Simulation summary

1. Ge4SSeTe2 [Pm, no. 6]: rSCAN electron effective mass 0.25 electron masses
2. Mn2FeNi9 [P4/mmm, no. 123]: SevenNet-0 (machine-learned potential) shear modulus (Hill average) 59.87 GPa, Young's modulus (Hill average) 161.2 GPa, elastic constant C11 230.9 GPa, elastic constant C12 146.0 GPa, elastic constant C13 147.9 GPa, elastic constant C33 229.5 GPa
3. ordered Ga0.5Al1.5O3 [Cm, no. 8]: DFT (LDA) electron effective mass 0.34 electron masses
4. Na2As2SnS6 [P-3, no. 147]: DFT-PBEsol computed smallest direct gap 1.495 eV
5. ZrW2TiSi4 [Pmm2, no. 25], at 4 GPa: PET-OMat-S (machine-learned potential) volume 15.4 Å³ per atom
6. Co6ZnGeC2 [P4/mmm, no. 123], +1.6% biaxial strain in the (001) plane: DFT-r2SCAN energy relative to the unstrained cell 7.325 meV/atom, mean in-plane stress, positive in tension 7.169 GPa
7. TiN: DFT-PBE (remark: without LO-TO splitting) highest zone-center phonon 506 cm⁻¹
8. ScAlO3 [Cm, no. 8], -3.6% uniaxial strain along [001]: DFT-PBE hole mass (harmonic mean over directions) 2.626 m_e
9. IrCuAl [C2/m, no. 12], at 2 GPa: DFT-r2SCAN density of states within about 0.2 eV of the Fermi level 0.483 states/eV per atom
10. GaN, sheet: DFT (LDA) electron affinity 3.19 eV
11. TiTaMo2 [Fm-3m]: DFT-PBEsol density of states within about 0.2 eV of the Fermi level 1.214 states/eV per atom, mean Fermi velocity 4.877 10⁵ m/s
12. NiCu3As2 [P-4m2]: DFT (LDA) formation energy -0.07 eV per atom
13. Na2Nb4O11 [C2/m, no. 12]: DFT-PBEsol lowest optical phonon at the zone centre (negative if imaginary) 74.37 cm⁻¹
14. HgSO4 [Pmn21, no. 31]: DFT-r2SCAN volume 12.8 Å³ per atom; vs measured: volume 12.65 Å³/atom (diffraction)
15. ZrCl4 [P2/c, no. 13], at 6 GPa: GLLB-SC (remark: doubtful) hole mass (harmonic mean over directions) 1.294 m_e
16. ordered Ge0.5Si0.5O2 [I-4m2, no. 119]: HSE06@PBE computed band gap 5.33 eV
17. ordered Sn0.25Ge0.75Te [Cmmm, no. 65]: PBE0 computed band gap 0.00 eV
18. MgSO4 [Cmcm, no. 63], +2.4% uniaxial strain along [010], other dimensions held: DFT-PBEsol mean distance to the nearest neighbour 1.571 Å, shortest distance from O to its first shell of neighbours 1.461 Å, longest distance from O to its first shell of neighbours 1.509 Å
19. Ca2SnSe6O, sheet: PBEsol+D3(BJ) (remark: doubtful) electron affinity 4.49 eV
20. WV2 [Fd-3m, no. 227]: PET-OMAD-S (machine-learned potential) (remark: without LO-TO splitting) highest zone-center phonon 457 cm⁻¹
21. Zr3TiSe4Te4, two-dimensional structure: DFT-HSE06 work function 4.90 eV
22. MgHfO3 [P4mm, no. 99], on the lattice of MgTiO3: DFT-HSE06 computed band gap 3.54 eV
23. Pb2SiGeN4 [P3m1, no. 156], +2% biaxial strain in the (0001) plane: HSE06@PBE computed smallest direct gap 2.343 eV
24. GaAlB2N4 [P-6m2, no. 187]: rev-vdW-DF2 volume 11.7 Å³ per atom
25. Mg4S2SeTe [P3m1]: HSE06@PBE computed band gap 2.06 eV
26. In5AlP6 [Cm, no. 8], +3% uniaxial strain along [001], other dimensions held: r2SCAN+D3(BJ) electron effective mass 0.09 electron masses
27. MgCd2SeTe2 [P3m1, no. 156], -1.6% uniaxial strain along [1-100]: HSE06@PBE computed smallest direct gap 1.555 eV
28. Cu3PTe4 [I-42m, no. 121], +2% biaxial strain in the (100) plane, other dimensions held: DFT-PBEsol computed band gap 0.00 eV
29. Ga3AlAs2Bi2 [Pm, no. 6], -2% biaxial strain in the (001) plane: DFT-PBE density of states within about 0.2 eV of the Fermi level 0.101 states/eV per atom, energy relative to the unstrained cell 7.527 meV/atom, mean in-plane stress, positive in tension -2.146 GPa
30. B19 TiPd, +1.5% uniaxial strain along [010]: PET-MAD-S 1.6 (machine-learned potential) energy relative to the unstrained cell 2.032 meV/atom, uniaxial stress, positive in tension 2.673 GPa
31. Ge5Si7 [P3m1, no. 156], +2% uniaxial strain along [1-100]: PET-OMAD-S (machine-learned potential) energy relative to the unstrained cell 3.280 meV/atom, uniaxial stress, positive in tension 2.477 GPa
32. Cu2AlGaO4 [P-3m1]: rSCAN formation energy -1.88 eV per atom